DFT results

1. BaSi2 (space group No. 191), at 1 GPa: SevenNet-0 (machine-learned potential) (remark: without LO-TO splitting) top optical phonon 257 cm-1; vs experiment: BaSi2 (orthorhombic, Pnma): highest zone-centre phonon 486 cm⁻¹ (film, Raman microscopy)
2. MoZr2VN4 (space group No. 99): MACE-MPA-0 (machine-learned potential) energy of formation -1.16 eV/atom
3. cubic PbZrO3: revTPSS (remark: doubtful: it includes the strain energy of another functional's geometry) energy of formation -2.46 eV/atom
4. BaNi2Bi2O (space group No. 123): revPBE (remark: doubtful) density of states within about 0.2 eV of the Fermi level 0.668 states/eV per atom
5. HfZrSiPd (space group No. 6): rev-vdW-DF2 density of states within about 0.2 eV of the Fermi level 0.719 states/eV per atom
6. MnPt3 (space group No. 221), constrained to the MnNi3 lattice: PBE net moment 0.95 μB/atom; vs experiment: unstrained MnPt3 (Cu3Au type, Pm-3m): saturation moment per atom 1.01 μB (0 K, ordered state)
7. ordered Cd0.75Mg0.25 (space group No. 166): PBE density 6.719 g/cm³, mean distance from the Mg site to its 12 nearest neighbours 3.154 Å
8. Li10Mn3F16 (space group R-3m): PBE+U net moment 0.17 μB/atom
9. HfWO4 (space group No. 47): LDA (remark: doubtful: it includes the strain energy of another functional's geometry) energy of formation -3.00 eV/atom
10. γ-Ag3SI: vdW-DF-cx (remark: without LO-TO splitting) top optical phonon 266 cm-1
11. Sr2HfZrO6 (space group Fm-3m): r2SCAN density 6.385 g/cm³, mean distance to the nearest neighbour 2.228 Å, lattice constant a 8.256 Å, mean distance from the Zr site to its 6 nearest neighbours 2.075 Å
12. Li2CrF6 (space group No. 136), -0.5% [001] uniaxial strain: PBEsol lattice constant a 4.577 Å, lattice constant c 8.782 Å, density 3.247 g/cm³, mean distance to the nearest neighbour 1.864 Å, shortest distance from Cr to its first shell of neighbours 1.818 Å, longest distance from Cr to its first shell of neighbours 1.836 Å